InGa5As3P3 [P3m1] was studied in WC (remark: doubtful: the gap is so narrow that the bands may be inverted), where its hole effective mass (harmonic mean over directions) equals 0.152 m_e. C3Si2Ta [P3m1, no. 156] was studied in PET-OMat-S (machine-learned potential), where its volume equals 11.7 Å³/atom. Within SevenNet-l3i5 (machine-learned potential), AgCuGeS3 [Cm] is found to have a volume of 20.8 Å³/atom. Pb2Se5Sn8Te5 [Cm, no. 8] ((001) in-plane biaxial strain of -0.8%) was studied in PET-MAD-S 1.6 (machine-learned potential), where its volume equals 30.6 Å³/atom. Within DFT-PBEsol, Ga3Al2As2Sb3 [Imm2] is found to have an E_form of -0.19 eV/atom. Within rev-vdW-DF2, PdRuSi2 [P21, no. 4] (remark: doubtful: it includes the strain energy of another functional's geometry) is found to have an E_form of -0.53 eV/atom. Within PW91, CoRh [R-3m, no. 166] is found to have a mean density of states in a window of roughly ±0.2 eV centred on E_F of 1.576 states/eV per atom, a mean Fermi speed of 3.472 10⁵ m/s, a spin polarisation of the electronic states near the Fermi level of -22.78 % and a maximum site-projected spin moment of 1.781 μ_B. trigonal Se [P3221] (at 1 GPa) was studied in PBE+D3(BJ), where its volume equals 23.3 Å³/atom. Experiment gives Se (P3221) at ambient pressure a volume of 27.10 Å³/atom (diffraction). SrVN2 [P4/nmm] (at 20 GPa) was studied in revTPSS, where its volume equals 12.2 Å³/atom. Within LDA (VWN), HfSb [Pm-3m] (on the lattice of HfPb) is found to have a mean density of states in a window of roughly ±0.2 eV centred on E_F of 1.104 states/eV per atom and a mean Fermi speed of 4.358 10⁵ m/s. Within DFT-PBE, Al4CuRh [Cmmm, no. 65] (remark: without LO-TO splitting) is found to have an ω_max(Γ) of 367 1/cm. Within WC, Al (aluminum) [Fm-3m, no. 225] is found to have a mean density of states in a window of roughly ±0.2 eV centred on E_F of 0.411 states/eV per atom and a mean Fermi speed of 14.51 10⁵ m/s. t-zirconium dioxide was studied in DFT-r2SCAN, where its a-axis lattice constant equals 3.601 angstrom, its c equals 5.228 angstrom, its mass density equals 6.035 g/cc and its ⟨d_NN⟩ equals 2.074 angstrom. As measured, it has a = 5.11 Å (tetragonal, face-centred fluorite-type cell) and a density of 6.1 g/cm³ (tetragonal, theoretical density). Within DFT-PBE, rock-salt potassium bromide is found to have a volume of 37.7 Å³/atom. In the lab, it shows a volume of 35.69 Å³/atom (diffraction). Within DFT-PBEsol, hexagonal Mg2Ni [P6222, no. 180] ((11-20) in-plane biaxial strain of +0.5%) is found to have a mean density of states in a window of roughly ±0.4 eV centred on E_F of 0.500 states/eV per atom, a strain energy per atom of 0.360 meV/atom and a half-trace of the in-plane stress tensor (compression negative) of 0.709 GPa. Within RPBE+D3, BGaNP [P-6m2, no. 187] ((0001) in-plane biaxial strain of -2.4%) is found to have a strain energy per atom of 35.14 meV/atom and a half-trace of the in-plane stress tensor (compression negative) of -15.82 GPa. Bi2CuLiS6 [R3, no. 146] (biaxially strained by +2.4% in the (0001) plane, cell otherwise fixed) was studied in DFT-PBEsol, where its ⟨d_NN⟩ equals 2.477 angstrom, its d_min(S–first shell) equals 2.386 angstrom and its longest S bond length in the first coordination shell equals 2.805 angstrom. As3In6P2Sb [P31m, no. 157] (uniaxial strain ε = -1% along [0001]) was studied in DFT-PBEsol, where its ⟨ε_⊥⟩ equals 0.226 %. ordered Sn0.5Si0.5O2 [F-43m, no. 216] was studied in PBE0, where its computed energy gap equals 5.42 eV. Within PBE+D3(BJ), Hf3Se8Te2V2 [P3m1, no. 156] is found to have a mean density of states in a window of roughly ±0.4 eV centred on E_F of 0.482 states/eV per atom, a spin polarisation of the electronic states near the Fermi level of 55.08 % and a maximum site-projected spin moment of 1.335 μ_B. Within DFT-r2SCAN, O4TiV [Cmmm, no. 65] is found to have a magnetization M of 0.17 μB per atom. Within vdW-DF-cx, AgInTe2 [P-421m, no. 113] ((100) in-plane biaxial strain of +1.5%) (remark: doubtful) is found to have a mean density of states in a window of roughly ±0.2 eV centred on E_F of 0.249 states/eV per atom. Within DFT-r2SCAN, HfN (hafnium nitride) [P63/mmc, no. 194] (remark: without LO-TO splitting) is found to have an ω_max(Γ) of 656 1/cm. AlGaIn2N4 [P21, no. 4] was studied in DFT-PBEsol, where its volume equals 13.0 Å³/atom. B13Ge2 [R-3m, no. 166] was studied in PET-OMAD-S (machine-learned potential), where its lowest ω_opt(Γ) (< 0 if imaginary) equals -186.1 1/cm. Hf3TiS8 [P2/m] was studied in PET-OMAD-S+D3(BJ) (machine-learned potential), where its B_0 equals 48 GPa. Within DFT-HSE06, cubic PbHfO3 [Pm-3m] (started as Pmmm) is found to have a relative total energy (Pm-3m phase taken as zero) of 0.00 meV/atom. pyrite-type CdSe2 (biaxially strained by +2% in the (001) plane, cell otherwise fixed) was studied in HSE06@PBE, where its computed smallest direct gap equals 1.599 eV. TiSiO4 (titanium orthosilicate) [P2, no. 3] (uniaxial strain ε = +1.5% along [001]) was studied in DFT-PBEsol, where its lowest ω_opt(Γ) (< 0 if imaginary) equals 32.87 1/cm. BaCaO6Ti2 [Amm2, no. 38] was studied in DFT-PBEsol, where its mass density equals 5.049 g/cc, its ⟨d_NN⟩ equals 2.024 angstrom, its a-axis lattice constant equals 7.782 angstrom, its b-axis lattice constant equals 5.561 angstrom, its c equals 5.611 angstrom and its mean distance d_avg of the 12 nearest atoms from the Ca site equals 2.747 angstrom. CoPd [P4/mmm] (+2% biaxial strain in the (001) plane) was studied in MEAM (force field), where its strain energy per atom equals 18.20 meV/atom and its half-trace of the in-plane stress tensor (compression negative) equals 10.87 GPa. La2O6PbZr [R32, no. 155] was studied in MACE-MPA-0 (machine-learned potential), where its lowest ω_opt(Γ) (< 0 if imaginary) equals -248.5 1/cm.